MACE-MPA-0 (machine-learned potential) run on RuCuTi2 [P4/mmm] finished: elastic stiffness c44 = 63.85 GPa, isotropic Poisson ratio (VRH) = 0.329, longitudinal sound velocity v_l (polycrystalline) = 5.391 km s⁻¹, polycrystalline transverse sound velocity = 2.721 km s⁻¹, Θ_D (elastic) = 373.0 K
DFT (PBEsol) run on MgO [Fm-3m], at 3 GPa finished: elastic stiffness c44 = 147.1 GPa, isotropic Poisson ratio (VRH) = 0.192, longitudinal sound velocity v_l (polycrystalline) = 9.747 km s⁻¹, polycrystalline transverse sound velocity = 6.021 km s⁻¹, Θ_D (elastic) = 943.6 K [expt.: MgO (Fm-3m) at ambient pressure: Debye temperature = 945 K (300 K, from elastic constants); MgO (periclase, Fm-3m) at ambient pressure: longitudinal speed of sound = 9.68 km/s; MgO (rock salt, Fm-3m) at ambient pressure: Poisson's ratio = 0.184 (293 K, Hill average of single-crystal constants, resonance), transverse speed of sound = 6.039 km/s (293 K, Hill average of single-crystal constants, resonance); MgO (rocksalt, Fm-3m) at ambient pressure: C44 = 160 GPa (extrapolated to athermal (static) limit)]
PET-OMAD-S (machine-learned potential) run on Ta2Co [I4/mcm] finished: elastic stiffness c44 = 81.09 GPa, isotropic Poisson ratio (VRH) = 0.348, longitudinal sound velocity v_l (polycrystalline) = 4.409 km s⁻¹, polycrystalline transverse sound velocity = 2.130 km s⁻¹, Θ_D (elastic) = 288.6 K
PET-OMAD-S (machine-learned potential) run on LaIrSi3 [I4mm] finished: elastic stiffness c44 = 62.82 GPa, isotropic Poisson ratio (VRH) = 0.308, longitudinal sound velocity v_l (polycrystalline) = 4.997 km s⁻¹, polycrystalline transverse sound velocity = 2.630 km s⁻¹, Θ_D (elastic) = 336.2 K [expt.: Debye temperature = 385 K (BaNiSn3-type tetragonal, ceramic, calorimetric, low-temperature heat capacity fit)]
DFT (LDA) run on NaCl-type AgCl, at 4 GPa finished: elastic stiffness c44 = 1.53 GPa, isotropic Poisson ratio (VRH) = 0.454 [expt.: AgCl (NaCl structure, Fm-3m) at ambient pressure: C44 = 6.25 GPa (single crystal, 298 K); AgCl (cerargyrite, Fm-3m) at ambient pressure: Poisson's ratio = 0.41]
PET-MAD-S 1.6 (machine-learned potential) run on CaCuN [P63/mmc] finished: elastic stiffness c44 = 53.94 GPa, isotropic Poisson ratio (VRH) = 0.302, longitudinal sound velocity v_l (polycrystalline) = 6.076 km s⁻¹, polycrystalline transverse sound velocity = 3.235 km s⁻¹, Θ_D (elastic) = 453.2 K
Stillinger-Weber (force field) run on ordered HgSe0.25Te0.75 [P-4m2] finished: elastic stiffness c44 = 18.53 GPa, isotropic Poisson ratio (VRH) = 0.346, longitudinal sound velocity v_l (polycrystalline) = 2.820 km s⁻¹, polycrystalline transverse sound velocity = 1.367 km s⁻¹, Θ_D (elastic) = 143.7 K
DFT (LDA) run on TiCu2In [Fm-3m], on the lattice of TiCu2Al finished: elastic stiffness c44 = 134.9 GPa, isotropic Poisson ratio (VRH) = 0.351, longitudinal sound velocity v_l (polycrystalline) = 5.968 km s⁻¹, polycrystalline transverse sound velocity = 2.863 km s⁻¹, Θ_D (elastic) = 409.4 K